First-principles data

r2SCAN predicts that GeSi₃ in Pmn2₁ has a calculated band gap Eg of 0.7 eV.
PBEsol predicts that the Pb₂SSe (110) surface in P4/mmm (film 12.0 angstroms in thickness) has a calculated band gap Eg of 0.9 eV. In the lab, bulk PbS0.5Se0.5 (alloy, Fm-3m) shows a band gap of 0.33 eV (300 K).
PBE predicts that a (11-20) film of BaSrO2 (about 8 Å thick ({110} on the underlying cubic axes), with Pb for the outermost Ba) has a calculated band gap Eg of 2.6 eV.
B3LYP predicts that In₄P₃As in Amm2 has a calculated band gap Eg of 1.5 eV.
HSE06 predicts that a 2D sheet of Zr₈S₁₂TeSe₃ has a calculated band gap Eg of 1.2 eV.
PBE+D3(BJ) predicts that the (11-20) surface of Sr2F3Cl in R3m (8.3 Å film) has a calculated band gap Eg of 5.0 eV.
PBE+D3(BJ) gives As2Sb2Se2STe3 in P-1 (remark: doubtful: the gap is so narrow that the bands may be crossed or inverted) a calculated band gap Eg of 0.1 eV.
HSE06@PBE gives MoSe₂ (molybdenum(IV) selenide) in Cm a calculated band gap Eg of 1.2 eV. When MoSe2 (P63/mmc) is measured, the band gap is 1.1 eV (n-type).
HSEsol gives the (110) surface of ThSiO4 in I41/amd (5.0 Å film) a calculated band gap Eg of 5.3 eV.
PBE gives Ga₂InSc₃N₆ in C2/m a calculated band gap Eg of 1.6 eV.
PBE gives a slab cut parallel to the (001) plane of Cd (elemental cadmium) (t ≈ 11 Å, outermost Cd atoms replaced with Mn) a calculated band gap Eg of 0.0 eV.
HSE06 gives SrFI in P4/nmm a calculated band gap Eg of 5.5 eV.
PBE gives the GaAlN₂ (100) surface in Pca2₁ (film 5.5 angstroms in thickness) a calculated band gap Eg of 2.1 eV.
HSE06 predicts that a slab cut parallel to the (001) plane of SnGeO₄ (thickness ≈ 8 Å, indexed as {101} in the underlying tetragonal cell, Se substituted for the outermost O) has a calculated band gap Eg of 0.8 eV.
PBE0 gives HgZnSeTe in P3m1 a calculated band gap Eg of 1.0 eV.
LDA predicts that the CdNaSb (010) surface in Pnma (film 7.1 angstroms in thickness) has a calculated band gap Eg of 0.4 eV.
PBE+D4 gives Al₄GaSb₅ in Imm2 a calculated band gap Eg of 1.0 eV. Experiment gives Al0.8Ga0.2Sb (alloy, F-43m) a band gap of 1.49 eV (300 K, cast ingot, p-type 8.6e17 to 2.8e18 cm-3, optical).
LDA gives the Ge₅C (112̄0) surface in P3m1 (film 7.5 angstroms in thickness) (remark: doubtful: the gap is so narrow that the bands may be crossed or inverted) a calculated band gap Eg of 0.1 eV.
HSE06@PBE gives the w-aluminium nitride (101̄0) surface (film 10.7 angstroms in thickness) a calculated band gap Eg of 4.0 eV. Experiment gives bulk AlN (P63mc) a band gap of 6.02 eV.
LDA predicts that AlIn₃TeSe₃ in P3m1 has a calculated band gap Eg of 0.4 eV.
PBEsol predicts that Mg₅S₃Te₂ in I4̄m2 has a calculated band gap Eg of 2.1 eV.
HSE06@PBE gives a sheet of 3R-MoS2 in R3m (3 layers) a calculated band gap Eg of 1.5 eV.
PBEsol predicts that Al₂Ti₈C₃N₃ in P3m1 has a calculated band gap Eg of 0.0 eV.
HSE06 predicts that In3GaTe4 in I-42m has a calculated band gap Eg of 0.0 eV.
r2SCAN gives NiLaBN in P4/nmm a calculated band gap Eg of 0.0 eV. Experimentally, it has a band gap of 0 eV (a metal, no gap).
SCAN predicts that InGaN2 in P-4m2 has a calculated band gap Eg of 0.6 eV. Experiment gives In0.5Ga0.5N (alloy, wurtzite, P63mc) a band gap of 1.75 eV (film, 295 K, optical absorption).
PBEsol gives the (111) surface of PtIn2 in Fm-3m (7.5 Å film) a calculated band gap Eg of 0.0 eV.
HSE06@PBE predicts that SrTe2 in Pa-3 has a calculated band gap Eg of 2.5 eV.
PBEsol gives the Al₃Cu₂Ni (101̄0) surface in P3̄m1 (film 14.3 angstroms in thickness) a calculated band gap Eg of 0.0 eV.
B3LYP gives InScN₂ in P2/m a calculated band gap Eg of 3.1 eV.
PBE gives NbAg₃S₄ in P4̄3m a calculated band gap Eg of 1.7 eV.
PBE predicts that GeSi₅ in P2/m has a calculated band gap Eg of 0.5 eV.